Crystal  Space group  Case  observed  Theory  Remark  Result
Rb2LiInF6  Fm-3m  -  -  DFT (r2SCAN)  without LO-TO splitting  highest-frequency Γ mode without LO–TO splitting 496 cm⁻¹
cadmium metaborate (CdB2O4)  Cccm  -0.8% [100] uniaxial strain  -  DFT-PBEsol  -  V/N 9.3 Å3/atom
Hf2ZrTa3Mn6  Cmmm  -  -  DFT (r2SCAN)  -  V/N 14.9 Å3/atom
ordered CsLiS0.5Se0.5  P4mm  -  -  DFT-PBEsol  -  extraordinary minus ordinary refractive index -0.067
Ti4V2CN5  P3m1  -  -  DFT-PBEsol  -  formation enthalpy -1.42 eV atom⁻¹
Ba2VO4  I4/mmm  -  -  DFT (r2SCAN)  -  a-axis length 4.033 Å; cell length c 13.05 Å; mass density 6.095 g cm⁻³; nearest-neighbor distance averaged over all atoms 2.160 Å
La2CuAu  Amm2  on the lattice of La2PtAu  -  DFT (r2SCAN)  -  nearest-neighbor distance averaged over all atoms 3.013 Å; average nearest-neighbor distance at the 9-coordinate Cu site 3.100 Å
epsilon-Au3In  -  biaxial ε_∥ = -1.5%, (001) plane  unstrained Au3In (Pmmn): volume 17.98 Å³/atom (diffraction)  MACE-MPA-0 (machine-learned potential)  -  V/N 18.9 Å3/atom
ordered Hg0.5Cd0.5Se0.75Te0.25  P-4m2  -  -  hybrid DFT (HSE06)  -  theoretical E_gap 0.42 eV
LaIrNi  P-6m2  -  -  PET-OMat-S (machine-learned potential)  -  V/N 20.6 Å3/atom
Ba2Sn3O8  C2/m  biaxial ε_∥ = +1.5%, (001) plane  -  PBEsol+D3  -  V/N 16.5 Å3/atom
La3YSc4Sb4  I4mm  +1.8% shear strain between [001] and [100]  -  PET-MAD-S 1.6 (machine-learned potential)  without LO-TO splitting  highest-frequency Γ mode without LO–TO splitting 237 cm⁻¹